* ZrSe₂I₂ [C2/m, No. 12]: vdW-DF2 (remark: without LO-TO splitting) highest zone-center phonon 280 cm-1
* HfSeTe [P3m1, No. 156], +3.6% uniaxial strain along [11-20]: mBEEF density of states within about 0.2 eV of the Fermi level 0.166 states/eV per atom
* ScZrNi₂ [Fm3̄m, No. 225]: DFT (r2SCAN) density of states within about 0.2 eV of the Fermi level 0.825 states/eV per atom, mean Fermi velocity 4.161 10⁵ m/s, shear modulus (Hill average) 46.01 GPa, Young's modulus (Hill average) 123.7 GPa, elastic constant C11 195.4 GPa, elastic constant C12 101.1 GPa
* MgCd2ZnSO3 [Pm], -0.8% uniaxial strain along [010]: hybrid DFT (HSE06) longest distance from Mg to its first shell of neighbours 2.070 Å, mean transverse strain 0.269 %
* Mg₂SiO₄ [Fd3̄m, No. 227], +3% biaxial strain in the (110) plane: DFT (r2SCAN) volume 10 Å³/atom [measured: unstrained Mg2SiO4 (Fd-3m): volume = 9.36 Å³/atom (diffraction)]
* NaCa2AlS4 [I-42m]: MACE-MPA-0 (machine-learned potential) (remark: doubtful: the cell is unstable against strain in DFT) elastic constant C11 76.00 GPa, elastic constant C12 22.51 GPa, elastic constant C13 25.41 GPa, elastic constant C33 18.61 GPa, elastic constant C44 9.72 GPa
* LaAlIn2O6 [R-3]: DFT (r2SCAN) density 5.864 g/cm³, mean distance to the nearest neighbour 2.035 Å, lattice constant a 5.336 Å, lattice constant c 16.93 Å, mean distance from the In site to its 3 nearest neighbours 2.104 Å
* Ti₄N₄At₃Br [Fmm2, No. 42]: HSE06+D3(BJ) computed band gap 0.0 eV
* Nb₃Mo₃RuIr [Pmm2, No. 25]: DFT (PBEsol) bulk modulus 263 GPa
* HfZrNb₂Si₂ [I4mm, No. 107]: DFT (PBEsol) volume 17 Å³/atom
* SrMoF6 [P312], +1.6% biaxial strain in the (11-20) plane, other dimensions held: DFT (r2SCAN) (remark: doubtful: the cells may differ in a second way, such as a distortion that only some of them made, so their differences needn't come from the stated change; without LO-TO splitting) highest zone-center phonon 613 cm-1
* CaLa₂Hg₃ [P4/mmm, No. 123]: hybrid DFT (HSE06) formation energy -0.6 eV/atom
* Ta₃AlC₂ MAX phase, +0.5% uniaxial strain along [1-100]: AM05 density of states within about 0.4 eV of the Fermi level 0.195 states/eV per atom
* InGaAlPTe3 [Cm]: hybrid DFT (HSE06) energy of mixing from Ga2AlPTe3 and In2AlPTe3 in the Cm structure -2.106 meV/atom
* Ti2Al2CN [Imm2]: MACE-MPA-0 (machine-learned potential) shear modulus (Hill average) 91.00 GPa, Young's modulus (Hill average) 231.0 GPa, Poisson's ratio (Hill average) 0.269, longitudinal speed of sound in a polycrystal 8.421 km/s, transverse speed of sound in a polycrystal 4.731 km/s, elastic Debye temperature 685.3 K
* MnRh2Al3 [P4/mmm], -1.5% biaxial strain in the (001) plane: PBEsol+SOC computed band gap 0.0 eV
* Dy₄Ni₄BiSb₃ [P4̄3m, No. 215]: DFT (r2SCAN) (remark: doubtful) density of states within about 0.4 eV of the Fermi level 1.346 states/eV per atom
* Sr2Au3Pb [R-3m]: hybrid DFT (HSE06) density of states within about 0.2 eV of the Fermi level 0.371 states/eV per atom
* Al₃Ni₂ [Immm, No. 71], -1% biaxial strain in the (100) plane: r²SCAN+rVV10 density of states within about 0.2 eV of the Fermi level 0.410 states/eV per atom, energy relative to the unstrained cell 2.081 meV/atom, mean in-plane stress, positive in tension -2.735 GPa
* H4GeNCl3 [R3], at 1 GPa: rVV10 (remark: doubtful: it relaxed to a cell whose proportions differ from the given one's by over 8%) volume 16 Å³/atom
* KSiH₃ [P2₁/m, No. 11]: WC volume 15 Å³/atom [measured: KSiH3 (Pnma): volume = 16.26 Å³/atom (diffraction)]
* Li2CuAs [P63/mmc]: PET-OMat-S (machine-learned potential) formation energy -0.5 eV/atom
* CdHg₄Se₅ [I4̄, No. 82]: N12 shear modulus (Hill average) 15.26 GPa, Young's modulus (Hill average) 41.25 GPa, elastic constant C11 62.79 GPa, elastic constant C12 35.81 GPa, elastic constant C13 40.86 GPa, elastic constant C33 57.57 GPa
* Ca2Ga2Al2Se7S [Pm]: PET-OMat-S (machine-learned potential) volume 27 Å³/atom
* Co₃Si [Pm3̄m, No. 221]: HSE12s magnetic moment 1.2 μB/atom
* Pt₇Ni₂ [P3̄1m, No. 162], +1.6% biaxial strain in the (11-20) plane: DFT (r2SCAN) density of states within about 0.2 eV of the Fermi level 0.879 states/eV per atom, spin polarisation near the Fermi level -26.45 %, largest spin moment on one atom 1.242 μB, energy relative to the unstrained cell 8.344 meV/atom, mean in-plane stress, positive in tension 5.541 GPa
* Ti5Pt3 [Cmmm]: HSE03 volume 16 Å³/atom
* La₃LuNa₄O₄ [I4mm, No. 107]: optPBE-vdW volume 28 Å³/atom
* chalcopyrite MgSiAs₂ [I4̄2d, No. 122], +1.5% biaxial strain in the (001) plane: DFT (PBEsol) lowest optical phonon at the zone centre (negative if imaginary) 73.45 cm⁻¹
* hexagonal-diamond Ge, +3% uniaxial strain along [1-100]: DFT (r2SCAN) energy relative to the unstrained cell 7.552 meV/atom, uniaxial stress, positive in tension 3.854 GPa
* ScNbP2 [R-3m]: hybrid DFT (HSE06) (remark: without LO-TO splitting) highest zone-center phonon 380 cm-1
* fluorite-type CoSi₂ [Fm3̄m, No. 225], +2% biaxial strain in the (111) plane, other dimensions held: DFT (r2SCAN) mean distance to the nearest neighbour 2.319 Å, shortest distance from Co to its first shell of neighbours 2.319 Å, longest distance from Co to its first shell of neighbours 2.337 Å